CdZn3O4 [P1], P1 order with 42% unlike pairs
functional: MACE-MPA-0+D3(BJ) (machine-learned potential)
ΔH_f: -1.44 eV per atom

ZrTi2VSi4 (zirconium titanium vanadium silicide) [Pmm2, No. 25]
functional: GGA-PBEsol
ΔH_f: -0.53 eV per atom

4H-ZnS, starting from P63mc structure 1
functional: GGA-PBE
ΔH_f: -0.82 eV per atom
measured: ZnS (sphalerite, F-43m): formation enthalpy = -202.9 kJ/mol (298 K)

Ag2MnSi (silver manganese silicide) [Fm-3m, No. 225]
functional: PET-OMat-S (machine-learned potential)
ΔH_f: 0.25 eV per atom

ZrTi3Si4 (zirconium titanium silicide) [Pmm2, No. 25]
functional: r2SCAN meta-GGA
remark: doubtful: it includes the strain energy of another functional's geometry
ΔH_f: -0.50 eV per atom

Ti5C2N3 [R-3m]
functional: GGA-PBEsol
ΔH_f: -1.57 eV per atom

PtNbS2Se2 [C2/m, No. 12]
functional: rVV10
ΔH_f: -0.54 eV per atom

Au-Al compound AuAl [Cmmm, No. 65]
functional: rSCAN
remark: doubtful: it includes the strain energy of another functional's geometry
ΔH_f: -0.27 eV per atom
measured: AuAl (phase not stated): formation enthalpy = -18.5 kcal/mol, or -0.401 eV/atom (298 K)

In2GaAl2Sb5 (indium gallium aluminum antimonide) [Imm2, No. 44]
functional: LAK
remark: doubtful: it includes the strain energy of another functional's geometry
ΔH_f: -0.28 eV per atom

ilmenite-type TaLiO3 [R-3, No. 148]
functional: MACE-MPA-0 (machine-learned potential)
ΔH_f: -2.84 eV per atom
measured: TaLiO3 (hexagonal, R3c): formation enthalpy = -1419.2 kJ/mol (298 K)

Ni4GeSi3 [Pm]
functional: rSCAN
remark: doubtful: it includes the strain energy of another functional's geometry
ΔH_f: -0.41 eV per atom

CuGaSi2O6 [C2/c]
functional: GGA-PBEsol
ΔH_f: -2.20 eV per atom

GaInNSb [Cm, No. 8]
functional: GGA-PBE
ΔH_f: 0.38 eV per atom

Zr-Nb-Ga compound Zr3Nb3Ga2 [Pmm2, No. 25]
functional: r2SCAN meta-GGA
remark: doubtful: it includes the strain energy of another functional's geometry
ΔH_f: -0.23 eV per atom

TaReSe4 (tantalum rhenium selenide) [P-6m2, No. 187]
functional: optB88-vdW
ΔH_f: -0.47 eV per atom

Fe-Co-Pt-Ni compound Fe4Co2PtNi [C2/m, No. 12]
functional: GGA-PBE
ΔH_f: -0.05 eV per atom

BaAl2ZrSe6 (barium aluminum zirconium selenide) [I-42m, No. 121]
functional: LAK
remark: doubtful: it includes the strain energy of another functional's geometry
ΔH_f: -1.01 eV per atom

YCd3Si2 (yttrium cadmium silicide) [P6/mmm, No. 191]
functional: GGA-PBEsol
ΔH_f: 0.05 eV per atom

SiS2 [Pa-3, No. 205]
functional: PET-MAD-S 1.6 (machine-learned potential)
remark: doubtful: it includes the strain energy of another functional's geometry
ΔH_f: -0.22 eV per atom
measured: SiS2 (Ibam): formation enthalpy = -250.6 kJ/mol (298 K)

NbO2 (niobium oxide) [I41/amd, No. 141]
functional: GGA-PBEsol
ΔH_f: -2.65 eV per atom
measured: NbO2 (I41/a): formation enthalpy = -796 kJ/mol, or -2.75 eV/atom (298 K, thermochemical tables)

cubic PbRbI3
functional: PET-MAD-S 1.6 (machine-learned potential)
ΔH_f: -1.24 eV per atom

InGa2N3 (indium gallium nitride) [Imm2, No. 44]
functional: PET-OMAD-S (machine-learned potential)
ΔH_f: -0.38 eV per atom

PbSiC2 [P3m1], P3m1 order with 12% unlike pairs
functional: GGA-PBE
ΔH_f: 0.87 eV per atom

Li4TeO5 [P-1, No. 2]
functional: GGA-PBE
remark: doubtful: it includes the strain energy of another functional's geometry
ΔH_f: -1.58 eV per atom

NaLiNb2O6 (sodium lithium niobium oxide) [R3, No. 146]
functional: SevenNet-l3i5 (machine-learned potential)
ΔH_f: -2.44 eV per atom

Ti-Al compound Ti3Al5 [Pmmm, No. 47]
functional: GGA-PBE
ΔH_f: -0.42 eV per atom

AlYO3 perovskite
functional: optB88-vdW
ΔH_f: -3.73 eV per atom
measured: formation enthalpy = -1813.4 kJ/mol (perovskite, 298 K)

YSc4N5 [Immm]
functional: r2SCAN meta-GGA
ΔH_f: -2.14 eV per atom

Al5PAs4 [R3m]
functional: PBE+D3
remark: doubtful: it includes the strain energy of another functional's geometry
ΔH_f: -0.55 eV per atom

BiScO3 (bismuth scandium oxide) [P3m1, No. 156]
functional: rSCAN
remark: doubtful: it includes the strain energy of another functional's geometry
ΔH_f: -2.40 eV per atom

HfZr2WI12 (hafnium zirconium tungsten iodide) [R-3m, No. 166]
functional: DFT-LDA
ΔH_f: -0.75 eV per atom

InGa2AlSb4 (indium gallium aluminum antimonide) [R3m, No. 160]
functional: r2SCAN meta-GGA
ΔH_f: -0.23 eV per atom